Calculated properties

ReTcB4 (rhenium technetium boride) (space group Pmmn), compare: mixture by PBE against the same mixture => PBE energy relative to the mixture of competing phases -3 meV/atom
Tl2HgCd2Te4 (thallium mercury cadmium telluride) (space group C2/c) by r2SCAN+rVV10 => ΔE_f -0.4 eV atom⁻¹
CoF4 (space group P3) by r2SCAN+U (remark: the magnetic order is undecided) => magnetic moment per atom 0.2 μB/atom
Na4GeS4 (space group P-421c) by r²SCAN => computed minimum direct energy gap 2.93 eV
CuMnO2 (copper manganese oxide) (space group C2/m) by r2SCAN+U => crystal density 5.40 g/cm³, formation energy ΔE_cp relative to the most competing phases -20 meV/atom; vs lab value: density = 5.46 g/cm³ (crednerite, calculated from X-ray cell)
B2 caesium fluoride by G0W0 with spin-orbit coupling => computed band gap E_g 9.8 eV; vs lab value: CsF (rocksalt, Fm-3m): band gap = 9.9 eV
CsSb2F11 (space group P21/c) by r2SCAN+rVV10 => V/N 16 Å³ per atom
Hg7Ga11Ge7P25 (space group P1), gap: HSE06, wavelength: 827, thickness: 500 by r2SCAN with independent particles and HSE06's gap, where absorption reaches 1 per μm => photon energy at which the absorption coefficient reaches 1 μm⁻¹ 1.63 eV
Lu2I3Cl3 (space group R32) by HSE06 => computed band gap E_g 4.2 eV
Ba3SrTa2O9 (barium strontium tantalum oxide) (space group P63/mmc) by r²SCAN => ΔE_f -3.3 eV atom⁻¹
YPtAs (space group P63/mmc) by r2SCANh => magnetic moment per atom 0.0 μB/atom
Cs2NaAs7 (cesium sodium arsenide) (space group P21) by r2SCAN+rVV10 => magnetic moment per atom 0.0 μB/atom
K2SnSiTe4 (space group I-42m) by r2SCAN+rVV10 => magnetic moment per atom 0.0 μB/atom
Y7ScO12 (space group Pa-3) by r²SCAN => ΔE_f -3.9 eV atom⁻¹
Ni4MnO5 (nickel manganese oxide) (space group I4/m) by r2SCAN+U => max. atomic moment 4.15 μ_B, μ_0M_s 0.00 T, lowest energy among non-FM spin configurations, referenced to FM -93 meV per magnetic atom
Ca2PI (space group R-3m) by GGA-PBE => V/N 30 Å³ per atom; vs lab value: volume = 29.75 Å³/atom (diffraction)
Ho2MgO4 (space group C2/m) by r²SCAN => ΔE_f -3.5 eV atom⁻¹
MgVS2 (magnesium vanadium sulfide) (space group R-3m) by HSE06 => computed minimum direct energy gap 3.14 eV
stannite Cu2HgGeS4 by GGA-PBE => V/N 21 Å³ per atom; vs lab value: volume = 19.84 Å³/atom (diffraction)
HfOF (space group I41md) by r²SCAN => ΔE_f -3.0 eV atom⁻¹
Gd2MgMnO6 (gadolinium magnesium manganese oxide) (space group R-3) by r2SCAN+U => crystal density 7.37 g/cm³, formation energy ΔE_cp relative to the most competing phases 32 meV/atom
BaAuF (space group P4/nmm) by HSE06 => ΔE_f -2.3 eV atom⁻¹
KVMoO6 (potassium vanadium molybdenum oxide) (space group Cm) by GGA-PBEsol => computed minimum direct energy gap 2.88 eV
TlAg3Te2 (thallium silver telluride) (space group C2/m) by r2SCAN+rVV10 => crystal density 8.24 g/cm³, formation energy ΔE_cp relative to the most competing phases 3 meV/atom, crystal binding energy relative to isolated atoms 2.97 eV atom⁻¹